Simulation summary

At the HSE06+D3 level, Ba3GeS5 (Pnma) shows a formation energy from the elements of -1.91 eV atom⁻¹.
According to MS2, vacancy-ordered double perovskite Cs<sub>2</sub>SnBr<sub>6</sub> has a calculated direct gap E<sub>g</sub>^dir of 1.92 eV.
At the an optimally tuned hybrid with spin-orbit coupling level, CsSbSe<sub>2</sub> (P2<sub>1</sub>/c, #14) (geometry: r2SCAN-rVV10) shows a calculated direct gap E<sub>g</sub>^dir of 2.52 eV.
According to DFT (PBE), rock-salt CeS has a stiffness matrix element C33 of 220 GPa, a stiffness matrix element C44 of 29.9 GPa and a stiffness matrix element C66 of 29.9 GPa.
According to optB86b-vdW, A15 V3Ga (Pm-3n) has a net magnetization of 0.00 Bohr magnetons per atom.
At the LAK level, Nb<sub>3</sub>Au (Pm-3n, #223) shows a m<sub>spin</sub>(Nb) of 0.25 μB.
According to B3LYP, alpha-BiB<sub>3</sub>O<sub>6</sub> (C2, #5) (remark: it relaxed far from the starting structure) has a high-frequency dielectric constant ε<sub>∞</sub> of 3.04. In the lab, it shows an electronic permittivity of 2.9 (monoclinic, single crystal, along b, 300 K, polarized IR reflectivity).
At the r2SCAN+rVV10 level, CeWO<sub>4</sub>Cl (Pc, #7) shows a m<sub>spin</sub>(Ce) of 0.94 μB.
At the DFT (LDA) level, alpha-TeO<sub>2</sub> (P4<sub>1</sub>2<sub>1</sub>2, #92) shows a formation energy from the elements of -1.29 eV atom⁻¹. Experiment gives TeO2 (P41212) a formation enthalpy of -77.3 kcal/mol, or -1.12 eV/atom (298 K).
According to DFT (r2SCAN), LiMgVO<sub>4</sub> (Cmcm, #63) has a calculated direct gap E<sub>g</sub>^dir of 3.96 eV. Measurements on it find a band gap of 3.43 eV (powder, UV-Vis diffuse reflectance).
According to HSE06+D3, Pb<sub>4</sub>(BO<sub>3</sub>)<sub>2</sub>(SO<sub>4</sub>) (P2<sub>1</sub>/c, #14) has an a-axis length of 6.940 angstrom, a b-axis lattice constant of 15.802 angstrom, a c lattice constant of 9.518 angstrom and a β of 110.31 degrees.
According to optB88-vdW, ErPdBi (F-43m) has an a-axis length of 6.673 angstrom. As measured, it has a = 6.595 Å (300 K, powder X-ray diffraction).
At the DFT (PBE) level, VCo3 (P63/mmc) shows a m<sub>spin</sub>(V) of 0.00 μB and a m<sub>spin</sub>(Co) of 0.00 μB.
At the DFT (PBEsol) level, 1T-SnSe<sub>2</sub> shows a volume of 25.9 A^3/atom. When SnSe2 (P-3m1) is measured, the volume is 25.64 Å³/atom (diffraction).
At the r2SCAN+rVV10, at 300 K with vibrations level, LaAuSb<sub>2</sub> (P4/nmm, #129) shows a volume of 26.5 A^3/atom. In the lab, LaAuSb2 (P4/nmm) shows a volume of 25.66 Å³/atom (diffraction).
According to PBE0, BaGa<sub>2</sub>Ge<sub>2</sub>O<sub>8</sub> (P2<sub>1</sub>/c, #14) has a formation energy from the elements of -2.13 eV atom⁻¹.